Computed values

monoclinic gallium trichloride (space group #12) / HSE06+D3 / lattice constant a 11.828 Å / lattice constant b 6.819 Å / lattice constant c 6.956 Å / cell angle β 125.35 degrees
Sr2ZnSn2OS6 (space group P-421m) / RPBE / lattice constant a 9.922 Å / lattice constant c 6.534 Å [lab value: a = 9.664, c = 6.33 Å (tetragonal)]
α-potassium ytterbium tungstate / HSE06+D3 / lattice constant a 10.534 Å / lattice constant b 10.209 Å / lattice constant c 7.422 Å / cell angle β 130.70 degrees
monoclinic lithium zirconate / HSE06+D3 / lattice constant a 5.222 Å / lattice constant b 8.934 Å / lattice constant c 5.293 Å / cell angle β 110.98 degrees [lab value: a = 5.427, b = 9.031, c = 5.423 Å (powder X-ray diffraction, on the paper's own axes)]
Cs3Sb2I9 (space group P-3m1) / revPBE / lattice constant a 8.993 Å / lattice constant c 11.246 Å [lab value: a = 8.407, c = 10.399 Å (layered polymorph, 300 K, powder XRD)]
yttrium iron garnet (YIG) / PBE / lattice constant a 12.414 Å [lab value: a = 12.375 Å (diffraction)]
TlInP2Se6 (space group P-1) / vdW-DF2 / lattice constant a 6.793 Å / lattice constant b 7.979 Å / lattice constant c 12.703 Å / cell angle α 100.04 degrees / cell angle β 94.16 degrees / cell angle γ 113.70 degrees
tetragonal sodium thioantimonate (space group #114) / vdW-DF-cx / lattice constant a 7.121 Å / lattice constant c 7.238 Å [lab value: a = 7.145, c = 7.277 Å (tetragonal)]
Ga2Sn2S5 (space group Pna21) / r2SCAN0 / lattice constant a 12.517 Å / lattice constant b 6.309 Å / lattice constant c 10.989 Å [lab value: a = 12.41, b = 6.22, c = 10.88 Å (diffraction, on the paper's own axes)]
rhombohedral bismuth / revPBE+D3 / lattice constant a 4.513 Å / lattice constant c 11.506 Å [lab value: a = 4.537, c = 11.837 Å (A7, 293 K)]
mullite-type Bi₂Ga₄O₉ / r2SCAN+D3 / lattice constant a 7.921 Å / lattice constant b 8.280 Å / lattice constant c 5.888 Å [lab value: a = 7.64, b = 8.114, c = 5.794 Å (293 K, diffraction, on the paper's own axes)]
wurtzite magnesium telluride / optB86b-vdW / lattice constant a 4.587 Å / lattice constant c 7.446 Å [lab value: a = 4.54, c = 7.395 Å]
tetragonal thallium indium diselenide / PBE0 / lattice constant a 8.198 Å / lattice constant c 6.909 Å [lab value: a = 8.075 Å]
Mn2ZnAs2 (space group P-3m1) / PBE / lattice constant a 3.978 Å / lattice constant c 6.624 Å [lab value: a = 4.099, c = 6.572 Å (diffraction)]
monoclinic phosphorus pentaselenide (space group #14) / PBE+D3 / lattice constant a 6.885 Å / lattice constant b 19.843 Å / lattice constant c 5.551 Å / cell angle β 113.29 degrees
schafarzikite (FeSb₂O₄) / PBE+U / lattice constant a 8.816 Å / lattice constant c 6.042 Å [lab value: a = 8.59, c = 5.91 Å (schafarzikite, single crystal)]
cubic Laves phase ScIr₂ / r2SCANh / lattice constant a 7.342 Å [lab value: a = 7.346 Å (C15 Cu2Mg type)]
tetragonal RuIn₃ (space group #136) / PBE / lattice constant a 7.085 Å / lattice constant c 7.361 Å [lab value: a = 6.995, c = 7.236 Å (powder X-ray diffraction)]
CsInCl3 (space group I4/m) / revTPSS / lattice constant a 17.183 Å / lattice constant c 11.115 Å
monoclinic Na₂CdGe₂S₆ (space group #9) / r2SCAN+rVV10 / lattice constant a 7.239 Å / lattice constant b 12.622 Å / lattice constant c 11.560 Å / cell angle β 98.57 degrees
orthorhombic CaZn₂ (space group #74) / MS2 / lattice constant a 4.503 Å / lattice constant b 7.277 Å / lattice constant c 7.434 Å [lab value: a = 4.591, b = 7.337, c = 7.667 Å (on the paper's own axes)]
TlSe-type thallium monosulfide / optB86b-vdW / lattice constant a 7.774 Å / lattice constant c 6.896 Å [lab value: a = 7.77, c = 6.79 Å (TlSe type, polycrystal, X-ray diffraction)]
tetragonal bismuth copper oxyselenide (space group #129) / PBE / lattice constant a 3.952 Å / lattice constant c 9.112 Å [lab value: a = 3.921, c = 8.913 Å (ZrCuSiAs-type tetragonal, powder, XRD refinement)]
full-Heusler Fe₂VSn / r²SCAN / lattice constant a 6.041 Å [lab value: a = 5.959 Å (diffraction)]